Computed values

DFT (r2SCAN) run on Mn2FeVO6 (P4/mmm, no. 123) finished: DOS near EF (about ±0.2 eV) = 0.220 states/eV per atom, spin polarization near EF = -31.62 %, maximum local spin moment = 4.608 Bohr magnetons
DFT (r2SCAN) run on Ti2WCu3 (P3m1, no. 156), at a pressure of 15 GPa finished: volume per atom = 13.1 Å3/atom
EAM (force field) run on Ni3Au (Imm2) (remark: without LO-TO splitting) finished: highest phonon wavenumber at q = 0 (without LO–TO splitting) = 252 cm-1
DFT-PBE run on 2H-CuGaO2 finished: volume per atom = 11.6 Å3/atom [experimental value: CuGaO2 (R-3m): volume = 11.32 Å³/atom (diffraction)]
DFT-PBEsol run on Mo2NbCN2 (Pm, no. 6), ε_biax = -3.6% in the (001) plane finished: volume per atom = 10.5 Å3/atom
r2SCAN+rVV10 run on zincblende TaN finished: volume per atom = 13.3 Å3/atom [experimental value: TaN (P6/mmm): volume = 11.31 Å³/atom (diffraction)]
DFT-PBE run on SnSiO4 (C2, no. 5) finished: calculated E_gap = 2.81 eV
MS2 run on AlBNSb (P-6m2, no. 187) (remark: doubtful) finished: DOS near EF (about ±0.2 eV) = 0.067 states/eV per atom
rigid-ion Morse (force field) run on LiAlSn2O6 (P4/mmm) (remark: without LO-TO splitting) finished: highest phonon wavenumber at q = 0 (without LO–TO splitting) = 875 cm-1
PW91 run on LaYAl2O6 (R32, no. 155), ε_biax = +2.4% in the (0001) plane finished: mh* (harmonic average over directions) = 0.969 m_0
MACE-MPA-0 (machine-learned potential) run on CdSc2Si2O8 (P-3c1, no. 165) finished: lowest zone-center optical phonon frequency (negative if imaginary) = 42.61 cm-1
MACE-MPA-0 (machine-learned potential) run on Mg2BiBr (R-3m, no. 166) (remark: without LO-TO splitting) finished: highest phonon wavenumber at q = 0 (without LO–TO splitting) = 192 cm-1
DFT-PBE run on HfSnSi2O8 (I-4m2, no. 119) finished: mh* (harmonic average over directions) = 2.349 m_0
DFT (LDA) run on Ca2FeSnO6 (P4/mmm, no. 123), fixed Sr2FeSnO6 cell (remark: doubtful) finished: DOS near EF (about ±0.2 eV) = 0.111 states/eV per atom, spin polarization near EF = -16.70 %
SevenNet-0+D3(BJ) (machine-learned potential) run on Zn4Si3GeN8 (P1, no. 1) finished: ΔHf = -0.78 eV/atom
LDA (VWN) run on Ti2V2Si3Ge (Pm, no. 6) finished: calculated E_gap = 0.00 eV
DFT (r2SCAN) run on YGe3 (Cmcm, no. 63), ε_biax = -1% in the (001) plane finished: maximum first-shell bond length around germanium = 2.995 Å, (001) out-of-plane strain = 0.633 %
PBE+D3(BJ) run on NiTe2 (P6_3/mmc, no. 194) finished: calculated E_gap = 0.00 eV [experimental value: NiTe2 (P-3m1): band gap = 0 eV (a metal, no gap)]
vdW-DF-C09 run on tetradymite-type Sb2SeTe2 (R-3m, no. 166), ε_biax = +1.6% in the (0001) plane (remark: without LO-TO splitting) finished: highest phonon wavenumber at q = 0 (without LO–TO splitting) = 175 cm-1 [experimental value: unstrained Sb2SeTe2 (rhombohedral tetradymite-type, R-3m): highest zone-centre phonon = 168 cm⁻¹ (300 K, polarised micro-Raman)]
revPBE run on Au2In2Bi (P3m1) finished: DOS near EF (about ±0.2 eV) = 0.419 states/eV per atom
DFT-PBE run on Y6ScInN8 (C2/m, no. 12), strained +1.8% in shear between [001] and [010] finished: calculated E_gap = 0.55 eV
DFT-PBE run on Sr3MgNb2O9 (P-3m1, no. 164) finished: length of lattice vector a = 5.705 Å, unit-cell edge length c = 7.004 Å, ρ_calc = 5.190 g/cm³, average distance from each atom to its closest neighbor = 2.145 Å [experimental value: a = 5.638, c = 6.92 Å (hexagonal perovskite, ceramic, 298 K), density = 5.378 g/cm³ (hexagonal perovskite, ceramic, X-ray density)]
DFT-PBEsol run on zincblende CdS finished: volume per atom = 24.7 Å3/atom [experimental value: volume = 24.81 Å³/atom (diffraction)]
r2SCAN+rVV10 run on ThSbTe (P4/nmm, no. 129), ε_biax = +1.5% in the (001) plane finished: DOS near EF (about ±0.2 eV) = 0.381 states/eV per atom
MACE-MPA-0 (machine-learned potential) run on Cd2Hg2Se3Te (Pm, no. 6), strained +6.75% in shear between [100] and [001] finished: strain-induced change in total energy = 5.275 meV per atom, σ_shear = 0.773 GPa
DFT-PBE run on PbHfO2S (P4/mmm, no. 123) finished: calculated E_gap = 1.48 eV
DFT (r2SCAN) run on WS3 (P-42_1m, no. 113) (remark: doubtful: it includes the strain energy of another functional's geometry) finished: E − E(P6/mmm) = -214.9 meV per atom
DFT-PBE run on TaFePt (P-62m) finished: length of lattice vector a = 7.569 Å, unit-cell edge length c = 2.750 Å
DFT-PBEsol run on BaCuGaP2 (I-4m2, no. 119) (remark: doubtful) finished: DOS near EF (about ±0.2 eV) = 0.113 states/eV per atom
PET-OMat-S (machine-learned potential) run on SiGe (P3m1, no. 156) finished: VRH shear modulus G = 52.24 GPa, aggregate Young's modulus Y (VRH) = 126.1 GPa, c11 = 148.8 GPa, c12 = 37.32 GPa, c13 = 28.70 GPa, c33 = 157.5 GPa
DFT-PBEsol run on RuGe (Pnma, no. 62) finished: volume per atom = 14.5 Å3/atom
DFT-PBEsol run on NiPtAg2Cu4 (P4/mmm, no. 123), (001)-plane biaxial strain: +2.4%, cell clamped out of plane finished: average distance from each atom to its closest neighbor = 2.595 Å, shortest center-to-vertex distance in the Pt coordination polyhedron = 2.626 Å, maximum first-shell bond length around platinum = 3.088 Å